[r²SCAN] (001) ordered AgGeSbSe2.5S0.5 surface in Pc, monoclinic: surface formation energy = 0.3 J/m^2
[r²SCAN] (010) ordered LiIn0.5Al0.5 surface in Pmma, orthorhombic: surface formation energy = 0.7 J/m^2
[anisotropic Eliashberg theory in r²SCAN] Sc3Rh4Al in P4/mmm, spin-orbit: if heavy: anisotropic Migdal–Eliashberg critical temperature T_c (r²SCAN, SOC-corrected where applicable) = 0.0 K
[HSE06] laurite (RuS2): calculated smallest valence-to-conduction band separation at the same k-point = 2.12 eV [experiment: smallest direct gap 1.85 eV]
[r²SCAN+rVV10] (111) Ru3In2Sb5 surface in I-43m, cubic: surface formation energy = 1.3 J/m^2
[PBEsol] (100) LiNiRhSb surface in P4/nmm, tetragonal, no spin: surface formation energy = 1.2 J/m^2
[revTPSS] Ta2VRh in Fm-3m, cubic: E_f = -0.3 eV/atom
[r²SCAN] (112) Sc4NbP5 surface in I4/mmm, tetragonal: surface formation energy = 0.9 J/m^2
[HSE06] theta-Al2O3, temperature: 300, grain: 1: κ_L along the highest-κ_L direction (BTE, HSE06, 300 K) = 47.81 W/(m·K), average lattice thermal conductivity without isotope scattering at 300 K from the Boltzmann transport equation using HSE06 = 36.64 W/(m·K), fraction of the scattering of heat-carrying phonons arising from four-phonon (4ph) processes in an HSE06 Boltzmann transport calculation at 300 K = 3.3 %, mean free path above which phonons carry half of the heat at 300 K (Boltzmann transport, HSE06) = 49.7 nm, a-axis lattice thermal conductivity at 300 K (BTE, HSE06) = 27.34 W/(m·K), lattice thermal conductivity κ_b at 300 K from HSE06 BTE calculations = 47.81 W/(m·K) [experiment: Al2O3 (R-3c): thermal conductivity 37.7 W/(m K) (in the basal plane, 295 K, lock-in micro-thermography)]
[r²SCAN+rVV10] (110) AgMgAuSiTe4 surface in I-4, tetragonal: surface formation energy = 0.4 J/m^2
[r²SCAN+rVV10] CaIn3N4 in P-43m, cubic (remark: the magnetic order is undecided): site magnetic moment (max.) = 0.22 Bohr magnetons, magnetisation μ_0M = 0.09 T, spin polarization ratio at the Fermi energy (absolute value) = 100 %, energy of the lowest non-ferromagnetic order relative to the ferromagnetic state = 4 meV per magnetic atom
[r²SCAN] Sc5Zr3N8 in R-3m, rhombohedral: intrinsic London penetration depth from r²SCAN, with any correction for spin-orbit coupling = 39 nm, intrinsic coherence length ξ_0 (r²SCAN, SOC-corrected where applicable) = 2009 nm, λ⟨ω²⟩ (r2SCAN, with any SOC correction) = 912 meV², ω_log (r2SCAN, with any SOC correction) = 43.4 meV
[revTPSS] Ag3GaAl5 in P3m1, trigonal: density = 6.00 g/cm^3, density of states at the Fermi level = 0.34 per eV per atom
[r²SCAN] Ba10Ru6O31 in P31m, trigonal (remark: the magnetic order is undecided): magnetization M = 0.1 μB/atom
[phonons at Γ and the response to a field (r²SCAN)] InSbO4 in P2_1/c, monoclinic, temperature: 300, bands: hse06, carriers: electrons, doping: 19: ε_s (AMSET input) = 11.8, effective polar optical phonon energy = 60 meV
[r²SCAN+rVV10] MgPd3In4 in Im-3m, cubic: density = 9.24 g/cm^3, formation energy ΔE_cp relative to the most competing phases = 165 meV/atom, cohesive energy of the solid = 3.62 eV/atom, density of states at the Fermi level = 0.22 per eV per atom
[r²SCAN] Ni9In7Ga2 in P6/mmm, hexagonal: room-temperature resistivity = 10 uOhm cm
[r²SCAN] K4TeAt2 in I4/mmm, tetragonal: E_f = -1.3 eV/atom
[r²SCAN] Zn2Be11S12 in C2, monoclinic: V/N = 15 Å³ per atom
[HSE06] Bi3Mg2Sb3O14 in P1, triclinic: calculated bandgap = 3.9 eV
[G0W0 with spin-orbit coupling] CsAlO2 in Fd-3m: calculated bandgap = 7.4 eV
[r²SCAN+rVV10] α-SnSe in Pnma: lattice thermal conductivity along the most conductive direction at 300 K (dispersion-corrected r2SCAN) = 2.9 W/(m·K)
[HSE06] InGa2N3 in Cmc2_1, orthorhombic: calculated bandgap = 2.1 eV
[r²SCAN] SiP in P4_2/m, tetragonal: V/N = 24 Å³ per atom [experiment: SiP (Cmc21): volume 20.64 Å³/atom (293 K, diffraction)]